Calculated properties

We ran SCAN on L12 Ir3Ta (space group Pm-3m) and found that its N(E) within ~0.2 eV of E_F is 0.303 states/eV per atom and its average Fermi velocity is 6.867 10⁵ m/s.
When a two-dimensional crystal of ordered Zr0.5Ti0.5AsBr is calculated with GGA-PBEsol (remark: doubtful), the N(E) within ~0.2 eV of E_F is 0.352 states/eV per atom.
When orthorhombic Re3B (space group Cmcm) (uniaxial strain ∥ [100]: -0.5%) is calculated with GGA-PBEsol, the N(E) within ~0.2 eV of E_F is 0.539 states/eV per atom, the strain-induced change in total energy is 0.412 meV/atom and the σ (uniaxial, tension positive) is -2.240 GPa.
When NiAl2 (space group Immm) (-2.4% biaxial strain in the (001) plane) is calculated with RPBE, the N(E) within ~0.2 eV of E_F is 0.282 states/eV per atom, the average Fermi velocity is 7.474 10⁵ m/s, the strain-induced change in total energy is 6.474 meV/atom and the average in-plane stress (tensile positive) is -2.690 GPa.
When monoclinic Al6IrTiMo (space group P2) (at 7.5 GPa) is calculated with DFT-LDA, the N(E) within ~0.2 eV of E_F is 0.538 states/eV per atom.
When trigonal Ge2SbGaTe5 (space group P3m1) is calculated with rev-vdW-DF2, the N(E) within ~0.2 eV of E_F is 0.279 states/eV per atom.
We ran r²SCAN on rhombohedral NbVSiN (space group R3m) and found that its N(E) within ~0.2 eV of E_F is 0.898 states/eV per atom and its average Fermi velocity is 3.072 10⁵ m/s.
When cubic Pb2CaLi (space group F-43m) is calculated with r²SCAN, the N(E) within ~0.2 eV of E_F is 0.404 states/eV per atom and the average Fermi velocity is 6.585 10⁵ m/s.
When rhombohedral SnTiN2 (space group R-3m) (at 7.5 GPa) is calculated with GGA-PBE, the N(E) within ~0.2 eV of E_F is 0.172 states/eV per atom and the average Fermi velocity is 2.828 10⁵ m/s.
When monoclinic Co2RhIr (space group Cm) (uniaxial strain ∥ [010]: -1%) is calculated with optB86b-vdW, the N(E) within ~0.2 eV of E_F is 1.452 states/eV per atom, the average Fermi velocity is 3.109 10⁵ m/s, the electron spin polarization in an energy window around E_F is -2.47 % and the largest local spin magnetic moment μ_spin is 1.033 μ_B.
We ran GGA-PBEsol on A15 niobium-three-tin (remark: doubtful: the average over energy may be far from the value at the Fermi level itself, and can even change the other way) and found that its N(E) within ~0.2 eV of E_F is 1.481 states/eV per atom.
When cubic GaRhLi2 (space group F-43m) is calculated with DFT-LDA, the N(E) within ~0.2 eV of E_F is 0.325 states/eV per atom and the average Fermi velocity is 7.857 10⁵ m/s.
We ran GGA-PBEsol on tetragonal ordered Sn0.5Ge0.5 (space group I-4m2) and found that its N(E) within ~0.2 eV of E_F is 0.116 states/eV per atom.
We ran GGA-PBEsol on Mg2Sn2STe3 (space group Pmmm) (+3% biaxial strain in the (001) plane) and found that its N(E) within ~0.2 eV of E_F is 0.089 states/eV per atom, its strain-induced change in total energy is 13.61 meV/atom and its average in-plane stress (tensile positive) is 2.638 GPa.
We ran DFT-LDA on Zr2TiSSe5 (space group Cm) (at 2 GPa) and found that its N(E) within ~0.2 eV of E_F is 0.189 states/eV per atom.
We ran PW91 on IrCoNiSi6 (space group I4mm) (+3% biaxial strain in the (001) plane) and found that its N(E) within ~0.2 eV of E_F is 0.289 states/eV per atom.
When IrCoNi2Si4 (space group Pm) (-1.2% biaxial strain in the (001) plane) is calculated with GGA-PBEsol, the N(E) within ~0.2 eV of E_F is 0.344 states/eV per atom, the strain-induced change in total energy is 3.794 meV/atom and the average in-plane stress (tensile positive) is -4.025 GPa.
When rhombohedral VZrC2 (space group R-3m) is calculated with GGA-PBE, the N(E) within ~0.2 eV of E_F is 0.460 states/eV per atom and the average Fermi velocity is 3.879 10⁵ m/s.
We ran DFT-LDA on NbN (space group Fm-3m) and found that its N(E) within ~0.2 eV of E_F is 0.471 states/eV per atom, its modulus of rigidity (Hill average) is 142.6 GPa, its Hill Young's modulus E_H is 377.0 GPa and its total energy with respect to the I41md structure is 129.3 meV/atom. When it is measured, the shear modulus is 165 GPa (Voigt average of elastic constants measured by neutron scattering) and the Young's modulus is 360 GPa (cubic, 298 K).
When orthorhombic Si2CGe (space group Pmn2_1) is calculated with DFT-LDA, the N(E) within ~0.2 eV of E_F is 0.111 states/eV per atom.
When monoclinic InBP2 (space group C2/m) is calculated with GGA-PBEsol, the N(E) within ~0.2 eV of E_F is 0.245 states/eV per atom.
When rhombohedral ordered Sn0.25Ge0.625Si0.125 (space group R3m) is calculated with rVV10 (remark: doubtful), the N(E) within ~0.2 eV of E_F is 0.059 states/eV per atom.
We ran GGA-PBEsol on tetragonal CuNi2 (space group I4/mmm) and found that its N(E) within ~0.2 eV of E_F is 1.464 states/eV per atom, its average Fermi velocity is 2.187 10⁵ m/s, its electron spin polarization in an energy window around E_F is -70.15 % and its largest local spin magnetic moment μ_spin is 0.490 μ_B.
When fluorite-type CoSi2 (space group Fm-3m) (-2.25% biaxial strain in the (111) plane, other dimensions held) is calculated with GGA-PBEsol, the N(E) within ~0.2 eV of E_F is 0.319 states/eV per atom, the average Fermi velocity is 7.831 10⁵ m/s, the strain-induced change in total energy is 19.38 meV/atom and the average in-plane stress (tensile positive) is -11.50 GPa.